Calculations on Gd5Ga6Al9 (R-3m, no. 166) with PBE+U yield a max. atomic spin moment ms of 6.930 Bohr magnetons.

With GGA-PBE, we obtain for Ti2Tc3Mn (Cmcm, no. 63) a max. atomic spin moment ms of 1.790 Bohr magnetons.

With PBE+U, we obtain for CuZrTeO6 (P42nm) a max. atomic spin moment ms of 0.823 Bohr magnetons.

Calculations on an ultrathin sheet of MnP2GeS6 (keeping the MnP2GeSe6 lattice) with GGA-PBE yield a max. atomic spin moment ms of 4.266 Bohr magnetons.

With r²SCAN, we obtain for O'3-NaNiO2 (C2/m) a max. atomic spin moment ms of 0.867 Bohr magnetons. In the lab, it shows an ordered moment of 1 μB (monoclinic Jahn-Teller distorted layered structure, powder, for Ni, neutron diffraction).

With PBE+U, we obtain for double perovskite La2CrFeO6 (P21/c, no. 14) a max. atomic spin moment ms of 4.270 Bohr magnetons.

Calculations on an ultrathin sheet of vanadium(IV) selenide with GGA-PBE yield a max. atomic spin moment ms of 0.959 Bohr magnetons.

With GGA-PBE, we obtain for Mo4AlSe8 (F-43m) a max. atomic spin moment ms of 0.248 Bohr magnetons.

Calculations on an ultrathin sheet of iron monotelluride with HSE06 yield a max. atomic spin moment ms of 2.943 Bohr magnetons.

With vdW-DF, we obtain for ZrVS4 (P-6m2, no. 187) (keeping the ZrMoS4 lattice) a max. atomic spin moment ms of 1.117 Bohr magnetons.

With LDA, we obtain for ferrous orthosilicate (Fmm2, no. 42) (shear strain of +2.25% between the [010] and [100] directions) a max. atomic spin moment ms of 3.249 Bohr magnetons, a total energy per atom referenced to zero strain of -3.892 meV/atom and a shear stress of -1.466 GPa. Experiment gives unstrained Fe2SiO4 (fayalite, Pnma) an ordered moment of 3.88 μB (for Fe, 10 K, M1 site, canted, neutron diffraction).

With BLYP, we obtain for HfVO4 (Pmmn, no. 59) (under an applied pressure of 8 GPa) a max. atomic spin moment ms of 1.103 Bohr magnetons.